Compound & Symmetry & System & Method & Remark & Result & measured \\
\hline
InAl3SbAs3 & Cm & - & HSE06@PBE & - & computed smallest direct gap 1.551 eV & - \\
Cr2 O2 Se1 & No. 109 & external pressure of 4.5 GPa & DFT (r2SCAN) & - & volume 14 Å³ per atom & - \\
RhCoAl2 & P4/mmm & -0.75% uniaxial strain along [100] & DFT (LDA) & - & density of states within about 0.2 eV of the Fermi level 0.385 states/eV per atom; mean Fermi velocity 3.689 10⁵ m/s & - \\
Ba2YTaO6 & Fm-3m & -2% uniaxial strain along [110] & DFT (PBE) & - & lowest optical phonon at the zone centre (negative if imaginary) -97.91 cm⁻¹; mean electronic relative permittivity 4.612; long-wavelength refractive index (mean over directions) 2.147 & - \\
Br1 Cl5 Cs1 In2 Rb1 & No. 44 & - & DFT (r2SCAN) & doubtful: it includes the strain energy of another functional's geometry & energy of formation -1.6 eV per atom & - \\
MnFe7 & P2/m & +2% biaxial strain in the (001) plane & DFT (LDA) & - & net moment 2.0 μB per atom & - \\
rutile iron(II) fluoride & No. 136 & - & DFT (PBE) & - & largest spin moment on one atom 3.591 μB & ordered moment = 3.93 μB (rutile, single crystal, for Fe, high-energy nonresonant magnetic x-ray diffraction) \\
TiCo6Si6 & P6/mmm & - & SevenNet-l3i5 (machine-learned potential) & - & lowest optical phonon at the zone centre (negative if imaginary) 24.11 cm⁻¹ & - \\
TlKMnF4 & I4mm & - & CHGNet 0.3.0+D3(BJ) (machine-learned potential) & - & volume 17 Å³ per atom & - \\
Ta1 Ti1 & No. 187 & - & DFT (PBE) & - & lattice constant a 2.927 Å; lattice constant c 4.856 Å; density 10.54 g/cm³; mean distance to the nearest neighbour 2.927 Å; shortest distance from Ti to another atom 2.927 Å & - \\
lambda-manganese dioxide & - & antiferromagnetic order between adjacent (001) planes & LDA+U & doubtful: it includes the strain energy of another functional's geometry & energy relative to the ferromagnetic start 47.28 meV per Mn atom & - \\
Mg4 Se3 Te1 & No. 8 & - & SevenNet-0 (machine-learned potential) & without LO-TO splitting & top optical phonon 267 cm⁻¹ & - \\
Ti2HfMoSi4 & Pmm2 & at 6 GPa & DFT (PBE) & - & lattice constant a 3.575 Å; lattice constant b 7.512 Å; lattice constant c 4.409 Å; density 6.767 g/cm³; mean distance to the nearest neighbour 2.575 Å; shortest distance from Si to its first shell of neighbours 2.551 Å & - \\
Cd6SeSTe4 & P3 & - & DFT (PBE) & - & volume 34 Å³ per atom & - \\
Mo2 S3 Se1 & No. 156 & +1.2% uniaxial deformation along [1$\bar{1}$00] & DFT (r2SCAN) & - & computed band gap 0.7 eV & Mo2 S3 Se1 (alloy, P63/mmc): optical gap = 1.79 eV (1 layer, photoluminescence) \\
Ge1 Sn1 Ta2 & No. 187 & - & DFT (PBEsol) & - & density of states within about 0.2 eV of the Fermi level 0.962 states/eV per atom & - \\
B19 MoIr & - & - & DFT (r2SCAN) & - & density of states within about 0.2 eV of the Fermi level 0.631 states/eV per atom; mean Fermi velocity 5.817 10⁵ m/s & - \\
Cd4 S1 Se1 Te2 & No. 160 & (0001) plane strained biaxially by +4.5% & PET-OMat-S+D3(BJ) (machine-learned potential) & - & energy relative to the unstrained cell 27.26 meV/atom; mean in-plane stress, positive in tension 3.023 GPa & - \\
Hf2 O8 Si1 Sn1 & No. 35 & (010) plane strained biaxially by -1.5% & MACE-MPA-0 (machine-learned potential) & - & volume 11 Å³ per atom & - \\
Ag2 Ge1 In2 S6 & No. 9 & strained +2.25% in shear between [010] and [001] & DFT (LDA) & - & hole mass (harmonic mean over directions) 0.889 m_e & - \\
aluminum antimonide & No. 63 & +3% uniaxial deformation along [010] & PET-OMat-S (machine-learned potential) & without LO-TO splitting & top optical phonon 240 cm⁻¹ & unstrained AlSb (F-43m): highest zone-centre phonon = 319 cm⁻¹ (infrared reststrahlen reflectivity) \\
In2GaScN4 & Pm & - & DFT (r2SCAN) & - & mean electron mass 0.19 electron masses & - \\
Hg2 Se1 Te1 & No. 156 & - & Stillinger-Weber (force field) & - & volume 31 Å³ per atom & - \\
Al1 La5 O9 & No. 156 & - & AM05 & - & computed smallest direct gap 2.704 eV & - \\
YTaO4 & Cmmm & - & DFT (PBEsol) & - & hole mass (harmonic mean over directions) 2.303 m_e; shear modulus (Hill average) 80.08 GPa; Young's modulus (Hill average) 210.1 GPa; Poisson's ratio (Hill average) 0.312; longitudinal speed of sound in a polycrystal 6.453 km/s & YTaO4 (P2/c): Young's modulus = 182 GPa (film, nanoindentation) \\
W4S5Se3 & P1 & - & PET-OMat-S+D3(BJ) (machine-learned potential) & - & energy of formation -0.8 eV per atom & - \\
m-hafnium oxide & - & (100) plane strained biaxially by +1.5% & DFT (PBE) & - & energy relative to the unstrained cell 6.337 meV/atom; mean in-plane stress, positive in tension 5.763 GPa & - \\
Li2 Ni3 O8 Sb1 & No. 166 & (0001) plane strained biaxially by +4.5% & MACE-MPA-0 (machine-learned potential) & - & volume 11 Å³ per atom & - \\
Ni5 Pd3 & No. 10 & - & DFT (PBEsol) & - & lattice constant a 4.399 Å; lattice constant b 2.625 Å; lattice constant c 8.570 Å; density 10.52 g/cm³; mean distance to the nearest neighbour 2.517 Å; β of the conventional cell 102.2 ° & - \\
tetragonal zirconium oxysulfide & - & (110) plane strained biaxially by -3.6% & MACE-MPA-0 (machine-learned potential) & - & volume 13 Å³ per atom & unstrained ZrOS (P213): volume = 15.40 Å³/atom (diffraction) \\
Hf2 Si8 Ti3 Zr3 & No. 25 & - & DFT (PBE) & - & density 6.135 g/cm³; mean distance to the nearest neighbour 2.656 Å; lattice constant a 3.795 Å; lattice constant b 7.526 Å; lattice constant c 9.467 Å; mean distance from the Zr site to its 12 nearest neighbours 2.959 Å & - \\
Hf1 Mo1 N2 & No. 123 & - & DFT (PBEsol) & - & volume 11 Å³ per atom & - \\